Computed values

Compound  Symmetry  System  Theory  Remark  Result  experimental value
BaAuSb  I41md  -  r²SCAN  -  a-axis lattice constant 4.768 angstrom; unit-cell parameter c 16.54 angstrom; mass density 8.057 g/cm3; mean NN distance 3.041 angstrom; avg. distance from Au to its 3 NNs 2.755 angstrom  -
Pb3S2Te  P-3m1  -  r²SCAN  -  atomic volume 29.2 A^3/atom  -
SnGe5S2Te4  Cm  -2% uniaxial strain along [100]  PET-MAD-S 1.6 (machine-learned potential)  doubtful: the cells may differ in a second way, such as a distortion that only some of them made, so their differences needn't come from the stated change; without LO-TO splitting  highest-frequency Γ mode without LO–TO splitting 253 cm⁻¹  -
Hf3Rh2Cu  P4/mmm  on the lattice of Hf3Co2Cu  MS-PBEl  -  electronic DOS in a window of about ±0.2 eV centered on the Fermi energy 0.755 states/eV per atom  -
D019 MoIr3  -  -  PET-OMat-S (machine-learned potential)  without LO-TO splitting  highest-frequency Γ mode without LO–TO splitting 219 cm⁻¹  -
ordered BaSe0.25Te0.75  Cmmm  -  GGA-PBEsol  -  ε(0) 13.5  -
Sn2PbSiO8  C2/m  -  DFT-LDA  -  hole eff. mass (directional harmonic avg.) 1.599 m₀  -
NaLaTe2  R-3m  -  GGA-PBEsol  -  hole eff. mass (directional harmonic avg.) 0.803 m₀; G_Hill 16.04 GPa; Hill Young's modulus E_H 40.58 GPa; stiffness matrix element C11 59.31 GPa; stiffness matrix element C12 18.19 GPa  -
TeSe2  Cmmm  -  HSE06+D3(BJ)  doubtful: it includes the strain energy of another functional's geometry  heat of formation 0.14 eV/atom  -
InGaB3As5  Cm  -  r²SCAN  -  heat of formation -0.02 eV/atom  -
KBaV2O6  Fm-3m  on the lattice of KBaTa2O6  GAM  -  net magnetization 0.10 μB per atom  -
In3Ga2N4As  R3m  +2.25% uniaxial strain along [0001]  HISS  -  calculated energy band gap 0.00 eV  -
GaF (gallium monofluoride)  Imma  -  DFT-LDA  doubtful: the gap is so narrow that the bands may be crossed or inverted  calculated minimum direct band gap 0.096 eV  -
BaMgB2O5  C2  -0.5% biaxial strain in the (100) plane  SevenNet-0+D3(BJ) (machine-learned potential)  without LO-TO splitting  highest-frequency Γ mode without LO–TO splitting 1323 cm⁻¹  -
YScP2  R-3m  -  PET-OMAD-S (machine-learned potential)  -  K_0 91 GPa  -
HfSTe  P-3m1  -  DFT-LDA  -  atomic volume 24.0 A^3/atom  -
BaIn2Sb  P4mm  -  PET-OMat-S (machine-learned potential)  -  min. optical phonon freq. at Γ (imag. as negative) 58.18 cm⁻¹  -
NaGeP  R3m  -  PET-OMAD-S (machine-learned potential)  -  heat of formation -0.31 eV/atom  -
Nb4InSiC2  P-6m2  on the lattice of Nb4InGaC2  GGA-PBEsol  -  phonon-limited basal-plane resistivity at room temperature 21.22 uOhm cm; c-axis resistivity due to electron-phonon scattering at room temperature 151.5 uOhm cm; λ_e-ph 0.452; electronic mean free path at room temperature 5.818 nm  -
AlW2Ti  Imm2  -  r²SCAN  -  atomic volume 15.8 A^3/atom  -
Mg3CdZn2O6  P3m1  -  GGA-PBEsol  -  atomic volume 12.5 A^3/atom  -
Mg6In2N  P4/mmm  -  r²SCAN  -  a-axis lattice constant 4.385 angstrom; unit-cell parameter c 8.941 angstrom; mass density 3.762 g/cm3; mean NN distance 2.547 angstrom  -
Sr2Sn  Fm-3m  at 8 GPa  r²SCAN  -  atomic volume 35.1 A^3/atom  Sr2Sn (Pnma) at ambient pressure: volume 37.94 Å³/atom (diffraction)
NaSrAlH6  F-43m  +1.5% shear strain between [001] and [110]  GGA-PBEsol  -  calculated energy band gap 2.36 eV  -